Simulation summary

With PBE, we obtain for Sc₂TiSiO₇ [Cm, #8] ((001) biaxial strain, ε = -2.4%) a strain energy per atom of 10.95 meV per atom and a mean in-plane normal stress in the tension-positive convention of -5.709 GPa. Calculations on the lanthanum yttrium gallium oxide LaYGa₂O₆ [P4/mmm, #123] with PW91 (remark: doubtful: it includes the strain energy of another functional's geometry) yield a ΔH_f of -2.5 eV/atom. With PBEsol, we obtain for Hf₂ZrSiO₈ [I-4m2, #119] ((001) biaxial strain, ε = +1.5%) (remark: doubtful) a hole conductivity effective mass (directional harmonic mean) of 4.225 m_e. With r²SCAN, we obtain for LiH₂N [P4₂/ncm, #138] a calculated smallest valence-to-conduction band gap at the same k-point of 3.974 eV. With GFN1-xTB (tight binding), we obtain for the tungsten hafnium sulfide W₃HfS₈ [P-6m2, #187] ((0001) biaxial strain, ε = -2%) a strain energy per atom of 9.866 meV per atom and a mean in-plane normal stress in the tension-positive convention of -4.522 GPa. With CHGNet 0.3.0 (machine-learned potential), we obtain for ZnFeNiO4 [Imma] (+1% biaxial strain in the (100) plane) a volume of 11 Å³ per atom. Calculations on the tantalum manganese boride TaMnB₄ [R3m, #160] ((0001) biaxial strain, ε = +2%) with r²SCAN yield a net magnetic moment μ of 0.3 μB/atom. With PET-OMAD-S (machine-learned potential), we obtain for ordered Ba₀.₅Ca₀.₅Si₂ [P2/m, #10] a modulus of rigidity (Hill average) of 34.52 GPa and an E_Hill of 86.29 GPa. With PET-OMAD-S (machine-learned potential), we obtain for HfZr3N4 [Pm-3m] a lowest zone-center optical phonon frequency (negative if imaginary) of 159.0 cm-1. With MACE-MPA-0 (machine-learned potential), we obtain for Hf₂NbCN₂ [I4mm, #107] a lowest zone-center optical phonon frequency (negative if imaginary) of 100.8 cm-1. Calculations on Ti₂VS₄Se₂ [P3m1, #156] ((0001) biaxial strain, ε = -2%) with PBE+D3(BJ) yield a net magnetic moment μ of 0.1 μB/atom. Calculations on LaAsP₂ [C2/m, #12] ((010) biaxial strain, ε = +3%) with PBEsol yield a distance from phosphorus to the furthest atom in its first coordination sphere of 2.417 Å and a strain along the (010) plane normal of -2.357 %. Calculations on B2 TiAu [Pm-3m] with PBEsol yield a net magnetic moment μ of 0.4 μB/atom. With PET-OMAD-S (machine-learned potential), we obtain for TiWO5 [Pmn21] (-2.4% biaxial strain in the (001) plane) a volume of 13 Å³ per atom. With optB88-vdW, we obtain for a two-dimensional (2D) nanosheet of GeSb₂SeTe₃ (biaxial strain ε_∥ = +1%) a lowest zone-center optical phonon frequency (negative if imaginary) of 25.93 cm-1. Calculations on InSbSe₃ [R3m, #160] with r²SCAN (remark: doubtful: it includes the strain energy of another functional's geometry) yield a ΔH_f of 0.0 eV/atom. Calculations on Hf₄CN₃ [Pm-3m, #221] (at the lattice parameters of Nb₄CN₃) with SCAN yield a DOS near E_F (about ±0.2 eV) of 0.245 states/eV per atom. Calculations on intermetallic RuFe₂Pd [P4/mmm, #123] ((100) in-plane biaxial strain of +1.5%, no out-of-plane cell relaxation) with PBEsol (remark: not the ground state) yield an average nearest-neighbour interatomic distance of 2.569 Å, a minimum first-shell coordination distance d_min of Fe of 2.546 Å and a distance from iron to the furthest atom in its first coordination sphere of 3.146 Å. With PBE, we obtain for Cu2H2OS [Pm] (-0.8% biaxial strain in the (001) plane) a lowest zone-center optical phonon frequency (negative if imaginary) of -92.44 cm-1. Calculations on the strontium lead titanium oxide SrPbTi₂O₆ [Pmm2, #25] with PBE (remark: doubtful) yield a CBM effective mass of 0.93 m_e. With RPBE, we obtain for ordered Ge₀.₅Si₀.₅O₂ [Cmmm, #65] ((100) in-plane biaxial strain of +2%, no out-of-plane cell relaxation) a strain energy per atom of 13.65 meV per atom and a mean in-plane normal stress in the tension-positive convention of 11.49 GPa. Calculations on Hg₃Cd₃SeTe₅ [P3m1, #156] (at the lattice parameters of Hg₃Zn₃SeTe₅) with HSE06 yield a calculated smallest valence-to-conduction band gap at the same k-point of 0.714 eV. Calculations on intermetallic CuAu [Pm-3m, #221] with PBEsol yield a volume of 14 Å³ per atom. In experiments on CuAu (P4/mmm), the volume is 14.39 Å³/atom (diffraction). With PBE, we obtain for 2H-SiC ((10-10) biaxial strain, ε = +0.8%) a hole conductivity effective mass (directional harmonic mean) of 0.668 m_e. Measurements on unstrained SiC (6H, P63mc) find a hole mass of 1 m_e (single overall value).